Compound & Space group & System & measured & Theory & Remark & Result \\
\hline
Ba6MgF14 & R-3 & (11-20) surface & - & r²SCAN & - & surface energy 0.39 J/m2 \\
trigonal GdAc5O8 & P3m1 & - & - & r²SCAN & - & volume 19.8 Å³/atom \\
rhombohedral ordered Hg0.6Cd0.4Te & R3m & - & - & r2SCAN+rVV10 & - & energy of formation -0.30 eV/atom \\
ScMn3P3 & Cmc21 & - & - & r2SCAN+rVV10 & - & volume 17.0 Å³/atom \\
Cr7MnSi16 & P4/mmm & (001) surface & - & r²SCAN & - & surface energy 2.49 J/m2 \\
orthorhombic Te2SO7 & Pmn21 & - & volume 14.33 Å³/atom (diffraction) & the learned potential PET-MAD, at its own relaxed structure and not DFT's & - & volume in a learned potential, at its own relaxed structure 14.78 Å³ per atom; formation energy in a learned potential, at its own relaxed structures -1.196 eV per atom; energy above rivals in a learned potential, at its own relaxed structures -50 meV per atom \\
YPtGe & Pmmn & - & - & r²SCAN & - & energy given off on taking up N2 2.50 eV per molecule; mass that the first step takes up as N2 2.0 % \\
OsGa2 & I4/mmm & - & - & r2SCAN+rVV10 & - & shear modulus 142 GPa; Young's modulus 347 GPa \\
A15 V3Si & Pm-3n & - & density 5.74 g/cm³ (cubic, theoretical density) & r²SCAN & - & density 5.87 g/cm³; energy above competing phases -38 meV/atom; cohesive energy 5.18 eV/atom; states at Fermi level 1.21 per eV per atom \\
tetragonal Sn3O4 & P42/mbc & - & - & r2SCAN+rVV10 & - & net moment 0.00 μB/atom \\
tetragonal Cs2MnCl7 & I4/mmm & - & - & HSE & the magnetic order is undecided & largest atomic moment 3.69 μB; magnetisation 0.00 T; lead of parallel spins over the best other order 0.0 meV per magnetic atom \\
tetragonal Ca4MgPdSi2 (411) surface & I4/mcm & - & - & GGA-PBEsol & - & work function 3.03 eV \\
Pb2TiO3 & P4/mmm & - & - & r2SCAN+U+rVV10 & - & volume 17.1 Å³/atom \\
monoclinic TaVGe2 & P21 & - & - & r²SCAN & - & volume 15.6 Å³/atom \\
monoclinic Cr(NH3)4ICl2 & C2/m & - & - & r2SCAN+rVV10 & - & largest atomic moment 2.52 μB; magnetisation 0.00 T; lead of parallel spins over the best other order -1 meV per magnetic atom \\
monoclinic ReCoCu2AuGe & Cm & - & - & r²SCAN & - & largest atomic moment 0.65 μB; size of the spin polarisation at Fermi level 3 % \\